Simulation summary

formula, space group, case, theory, remark, result, measured
MoSSe, -, "sheet, +2.4% uniaxial strain along a shortest lattice vector", PBE, -, mean distance to the closest neighbouring atom 2.452 angstrom; thickness t measured between outermost atomic centres 3.213 angstrom; shortest Mo–neighbor distance in the first coordination shell 2.414 angstrom; longest Mo bond length in the first coordination shell 2.547 angstrom; in-plane transverse strain -0.589 %, -
PbGeAs2, "R3m, #160", -, PET-OMat-S+D3(BJ) (machine-learned potential), -, min. optical phonon freq. at Γ (imag. as negative) 39.00 1/cm, -
WReS4, "P-6m2, #187", -, LDA, -, D(E) averaged from about 0.2 eV below to about 0.2 eV above E_F 0.622 states/eV per atom; highest spin magnetic moment among all atomic sites 0.000 Bohr magnetons, -
zinc blende cadmium sulfide, -, at 6 GPa, PBEsol, -, calculated direct band gap 1.171 eV, "CdS (sphalerite, F-43m) at ambient pressure: band gap 2.4 eV"
BiSbSe3, "R3m, #160", ordered R3m structure with 50% unlike-atom pairs, r2SCAN+D4, doubtful: it includes the strain energy of another functional's geometry, total energy with respect to the R3m configuration with 33% unlike-atom pairs -5.013 meV per atom, -
AlTaO4, Cmc21, +0.75% biaxial strain in the (001) plane, MACE-MPA-0 (machine-learned potential), -, V/N 12.3 Å³ per atom, unstrained AlTaO4 (C2/m): volume 11.73 Å³/atom (diffraction)
SnMoS3Se, "P3m1, #156", -, r²SCAN, doubtful, D(E) averaged from about 0.2 eV below to about 0.2 eV above E_F 0.176 states/eV per atom, -
ordered NbAs0.375P0.625, "Cm, #8", (001) plane strained biaxially by +1%, PBEsol, "doubtful: the average over energy may be far from the value at the Fermi level itself, and can even change the other way", D(E) averaged from about 0.4 eV below to about 0.4 eV above E_F 0.279 states/eV per atom, -
ordered Sc0.8Al0.2N, "R-3m, #166", -, MACE-MPA-0+D3(BJ) (machine-learned potential), -, "C44 155.8 GPa; ν (Hill average) 0.207; speed of sound (longitudinal, polycrystalline) 10.10 km s⁻¹; transverse elastic wave velocity in the polycrystal 6.135 km s⁻¹; Debye temperature Θ_D from the average sound velocity 918.1 K", -
In2GaAl3P6, P3m1, on the lattice of In2GaAl3As6, PBEsol0, -, calculated direct band gap 2.007 eV, -
SnGeO4, -, "sheet, +1.6% uniaxial strain along a shortest lattice vector", rSCAN, -, calculated band-gap energy 3.38 eV, -
A15 Ta3Si, "Pm-3n, #223", -, r²SCAN, without LO-TO splitting, ω_max(Γ) 264 1/cm, -
high-temperature clinoenstatite (MgSiO3), C2/c, -, HSE06@PBE, -, calculated direct band gap 6.875 eV, "MgSiO3 (enstatite, Pbca): band gap 8.8 eV (300 K, normal-incidence specular reflectance)"
Al6P5As, "P3m1, #156", -, MACE-MPA-0 (machine-learned potential), -, min. optical phonon freq. at Γ (imag. as negative) 57.67 1/cm, -
GeBi2S2Te2, "I-4m2, #119", -, PBE, -, density 6.687 g/cm³; mean distance to the closest neighbouring atom 2.862 angstrom; lattice constant a 6.019 angstrom; unit-cell edge length c 11.11 angstrom; ⟨d⟩ from the Bi site to its 6 NNs 3.014 angstrom, -
Cr2NCl, "P3m1, #156", -, PBEsol, doubtful, enthalpy of formation -0.43 eV atom⁻¹, -
ordered AuBr0.5I0.5, "Amm2, #38", same cell size and shape as Au2ClI, PBEsol+D3(BJ), -, density of states at the Fermi level 0.071 states/eV per atom, -
fluorite-type cobalt disilicide, "Fm-3m, #225", -, r²SCAN, -, min. optical phonon freq. at Γ (imag. as negative) 339.3 1/cm, -
pyrite-type FeTe2, Pa-3, -, PBEsol, doubtful, D(E) averaged from about 0.4 eV below to about 0.4 eV above E_F 0.319 states/eV per atom, -
Ni2AuSn, "Cmcm, #63", (001) plane strained biaxially by -2.4%, PBEsol, -, lattice constant a 5.920 angstrom; unit-cell parameter b 8.570 angstrom; unit-cell edge length c 4.389 angstrom; density 12.92 g/cm³; mean distance to the closest neighbouring atom 2.573 angstrom; shortest Ni–neighbor distance in the first coordination shell 2.564 angstrom, -
Bi2FeAlO6, "Pmm2, #25", -, rev-vdW-DF2, not the ground state, calculated band-gap energy 0.53 eV, -
MgZnGa4O8, F-43m, -, r²SCAN, -, enthalpy of formation -2.23 eV atom⁻¹, -
wurtzite aluminum antimonide, "P63mc, #186", -, PBE, -, "C33 106.1 GPa; C44 23.15 GPa; ν (Hill average) 0.257; theoretical Vickers hardness (H_v, empirical model) 4.303 GPa; speed of sound (longitudinal, polycrystalline) 4.607 km s⁻¹; transverse elastic wave velocity in the polycrystal 2.634 km s⁻¹", "AlSb (F-43m): Poisson's ratio 0.26 (polycrystal, 298 K), Knoop hardness 4 GPa, longitudinal speed of sound 4.85 km/s (298 K), transverse speed of sound 2.84 km/s"
Fe2W, P63/mmc, -, EAM (force field), -, V/N 12.8 Å³ per atom, -
Li2VSe2, "P-4m2, #115", -, PBEsol, -, D(E) averaged from about 0.2 eV below to about 0.2 eV above E_F 0.463 states/eV per atom; spin polarization around the Fermi energy 98.99 %; highest spin magnetic moment among all atomic sites 2.354 Bohr magnetons, -
hcp cadmium, -, -, LDA, -, V/N 19.9 Å³ per atom, volume 21.59 Å³/atom (diffraction)
trirutile Ta2VO6, -, "AFM, alternating (001) planes", LDA (VWN), doubtful: it includes the strain energy of another functional's geometry, energy relative to the ferromagnetically initialized configuration -55.93 meV per V atom, -
barium manganite, "R3m, #160", (0001) plane strained biaxially by +1.5%, r²SCAN, -, (0001) out-of-plane strain -0.553 %, -
wurtzite magnesium telluride, "P63mc, #186", (0001) plane strained biaxially by -1%, HSE06, -, calculated direct band gap 3.148 eV, "unstrained MgTe (β, wurtzite, P63mc): band gap 3.49 eV (direct)"
WNbSi4, "I41/amd, #141", -, MACE-MPA-0 (machine-learned potential), -, "C44 163.0 GPa; ν (Hill average) 0.230; speed of sound (longitudinal, polycrystalline) 7.776 km s⁻¹; transverse elastic wave velocity in the polycrystal 4.606 km s⁻¹; Debye temperature Θ_D from the average sound velocity 631.8 K", -
TaVS8, P422, -, PET-OMat-S (machine-learned potential), -, polycrystalline shear modulus in the Voigt-Reuss-Hill approximation 54.04 GPa; polycrystalline Young's modulus (Hill) 127.3 GPa; C11 163.3 GPa; C12 36.04 GPa; C13 10.80 GPa; C33 152.9 GPa, -
β-silicon carbide, -, sheared by +4.5% between the [001] and [110] axes, PBE, -, min. optical phonon freq. at Γ (imag. as negative) 747.2 1/cm; ε_∞ (isotropic average) 7.031; long-wavelength refractive index n_∞ averaged over polarisation directions 2.652, "unstrained SiC (3C, F-43m): refractive index 2.55; unstrained SiC (F-43m): electronic permittivity 6.52"